When tetragonal CsAuCl3 perovskite is calculated with PBE0, the volume is 32.9 Å³ per atom. Measurements on it find a volume of 30.49 Å³/atom (diffraction).
We ran HSEsol on orthorhombic PrScO3 (Pnma, orthorhombic) and found that its volume is 12.8 Å³ per atom. As measured, it has a volume of 13.01 Å³/atom (298 K, diffraction).
We ran rev-vdW-DF2 on aragonite-type PbCO3 and found that its volume is 13.6 Å³ per atom. In the lab, it shows a volume of 13.50 Å³/atom (diffraction).
When Na (Im-3m) is calculated with PBEsol, at 300 K with vibrations, on the crystal relaxed again in that, the volume is 38.3 Å³ per atom. Measurements on it find a volume of 37.98 Å³/atom (78 K, diffraction).
We ran PET-MAD (a learned potential that was trained on r²SCAN), at its own relaxed structure and not DFT's on tetragonal RhGa3 (P4_2/mnm, tetragonal) and found that its volume is 17.4 Å³ per atom. As measured, RhGa3 (Cmc21) has a volume of 15.56 Å³/atom (diffraction).
When orthorhombic Bi2Fe4O9 (Pbam, orthorhombic) is calculated with r²SCAN+rVV10, the volume is 13.3 Å³ per atom. Experiment gives it a volume of 13.34 Å³/atom (diffraction).
When CrB-type ScSi is calculated with MS2, the volume is 18.0 Å³ per atom.
When vacancy-ordered double perovskite Rb2SnBr6 (Fm-3m) is calculated with optB88-vdW, the volume is 33.6 Å³ per atom.